Calculated properties

| formula | symmetry | system | method | volume [Å³ per atom] | experiment |
|---|---|---|---|---|---|
| MnTi₂S₄ | No. 12 | P = 2 GPa | PBEsol | 15 | - |
| CaZnO₂ | No. 59 | +2.4% equibiaxial strain in (001) | PBEsol | 12 | - |
| Kr | Im-3m | - | r²SCAN+D3(BJ) | 47 | - |
| CrAsSe | Pca21 | spins parallel | PBEsol | 18 | - |
| In₅BAs₆ | No. 6 | +2% equibiaxial strain in (001) | r2SCAN | 27 | - |
| Ba2CoPtN | P4/mmm | at 4 GPa | HISS | 22 | - |
| C₁₀H₂CuF₁₂O₄ | No. 2 | P = 1 GPa | rVV10 | 11 | C10H2CuF12O4 (P-1) at ambient pressure: volume 12.02 Å³/atom (100 K, diffraction) |
| ZrHfGaC | No. 156 | - | MACE-MPA-0 (machine-learned potential) | 17 | - |
| BaAs | No. 187 | - | PBEsol | 35 | - |
| purple plague (AuAl₂) | No. 225 | ε_[110] = +2%, uniaxial | r2SCAN | 18 | unstrained AuAl2 (Fm-3m): volume 18.00 Å³/atom (diffraction) |
| BaHfAsPO₈ | No. 8 | - | PBEsol | 15 | - |
| TiNi₃Si₂ | No. 12 | - | PET-OMat-S (machine-learned potential) | 13 | - |
| Mg₂Ga₂O₂Se₃ | No. 164 | - | SevenNet-l3i5+D3(BJ) (machine-learned potential) | 18 | - |
| KLaSn₂O₆ | No. 121 | +1% equibiaxial strain in (001) | r2SCAN | 13 | - |
| Ge₃Si₄C₃ | No. 8 | P = 4 GPa | r2SCAN | 14 | - |
| AgCuBi | No. 139 | ε_[100] = +2.4%, uniaxial | PBEsol | 20 | - |
| alpha-quartz SiO2 | P3221 | - | r2SCAN | 13 | volume 12.56 Å³/atom (diffraction) |
| NiAg7 | I4/mmm | - | MACE-MPA-0 (machine-learned potential) | 17 | - |
| CrMn₃Ni₂ | No. 38 | P = 4 GPa | PET-OMAD-S (machine-learned potential) | 10 | - |
| Cd₂Mg₅S₇ | No. 160 | - | PET-OMat-S (machine-learned potential) | 24 | - |
| In₂AlP₂As | No. 156 | -1.6% equibiaxial strain in (0001) | PBEsol | 24 | - |
| Fe₇Ni | No. 47 | +2% equibiaxial strain in (100) | PBEsol | 11 | - |
| orthorhombic antiperovskite Ca₃SiO | No. 62 | - | r2SCAN | 21 | volume 20.98 Å³/atom (diffraction) |
| Mo4NiGaC2 | P-6m2 | - | PBEsol | 13 | - |
| WZnSi₂ | No. 119 | - | optB88-vdW | 14 | - |
| Co3Ag2Cu2 | Cm | at 15 GPa | EAM (force field) | 12 | - |
| Hg₈Ge | No. 139 | - | vdW-DF3-opt1 | 24 | - |
| RuCo₂CuRh₂Al₆ | No. 25 | - | r²SCAN+rVV10 | 12 | - |
| FeSbO4 | I41md | - | PET-OMat-S (machine-learned potential) | 11 | - |
| Co₆SnO₈ | No. 139 | - | PBE+U | 14 | - |
| PbMgS2 | Pmmn | - | LDA | 22 | - |
| SrCd5Bi4 | P-3m1 | -0.5% uniaxial strain along [11-20] | r2SCAN | 31 | - |